When cubic copper in Fm$\bar{3}$m (under uniaxial strain of +1% in the [111] direction) is calculated with PBEsol, the volume per atom is 11 A^3/atom. In experiments on unstrained Cu (Fm-3m), the volume is 11.50 Å³/atom (diffraction).
When orthorhombic Cu3 Mn1 in Cmmm (under uniaxial strain of +0.75% in the [010] direction) is calculated with PBEsol (remark: not the ground state), the maximum first-shell bond length around copper is 2.578 Å and the strain averaged over the two transverse directions is -0.302 %.
When tetragonal Ga4 In1 N5 in I$\bar{4}$m2 is calculated with PBEsol, the average electron effective mass is 0.12 mₑ.
When monoclinic As2 B3 Ga2 N3 in Cm is calculated with PET-MAD-S 1.6 (machine-learned potential), the E$_f$ is -0.2 eV/atom.
When trigonal Al2 As1 P1 in P3m1 is calculated with PBE, the density ρ is 2.988 g cm⁻³, the average nearest-neighbor distance ⟨d$_{NN}$⟩ is 2.415 Å, the unit-cell parameter a is 3.967 Å, the unit-cell parameter c is 6.518 Å and the avg. NN distance at the P site (4 neighbors) is 2.409 Å.
We ran GW (G₀W₀@PBE) on monoclinic Hf2 S8 Ti1 Zr1 in P2/m and found that its computed minimum direct band gap is 1.438 eV.
We ran MACE-MPA-0 (machine-learned potential) on cubic silver selenide in Pn$\bar{3}$m (under 1 GPa pressure) and found that its volume per atom is 31 A^3/atom. When Ag2Se (P212121) at ambient pressure is measured, the volume is 19.86 Å³/atom (290 K, diffraction).
We ran LDA on a sheet of Pt1 S1 Se1 (remark: doubtful) and found that its conduction band minimum below the vacuum level is 5.1 eV.
We ran PBE+D3(BJ) on monoclinic Hf1 Pt1 S4 in P2/m ((001) plane strained biaxially by +1.6%) (remark: doubtful: the k-points may have missed a band edge, or a crossing of bands) and found that its average electron effective mass is 0.46 mₑ.
When monoclinic Cr1 Mo3 N4 in C2/m (uniaxial ε_[0001] = +1.5%, ε$_⊥$ = 0) is calculated with PBEsol, the net magnetic moment μ is 0.0 Bohr magnetons per atom.
We ran PBE on monoclinic Ag2 Al3 Co2 in Cm (under uniaxial strain of +1% in the [001] direction) and found that its volume per atom is 15 A^3/atom.
When tetragonal iridium oxide in P4$_2$/mnm ((001) plane strained biaxially by +1.5%) is calculated with PBEsol, the strain perpendicular to the (001) plane is -1.000 %.
We ran PBE on tetragonal Hf3 O8 Zr1 in P$\bar{4}$m2 (under uniaxial strain of +1.5% in the [100] direction) and found that its E(ε) − E(0) is 1.572 meV atom⁻¹ and its longitudinal stress in uniaxial tension (+) or compression (−) is 3.105 GPa.
We ran PW91 on trigonal Hg1 Sb2 Sn1 Te5 in P3m1 and found that its computed bandgap energy is 0.0 eV.
When monoclinic Ag1 Cr1 Ni1 O4 in P2$_1$/m is calculated with r²SCAN, the net magnetic moment μ is 0.0 Bohr magnetons per atom.
We ran PBEsol on Ga4SbAs3 in P-43m (on the lattice of In4SbAs3) and found that its computed bandgap energy is 0.0 eV. In experiments on GaAs0.75Sb0.25 (alloy, F-43m), the band gap is 1.08 eV (film, 300 K, photoemission).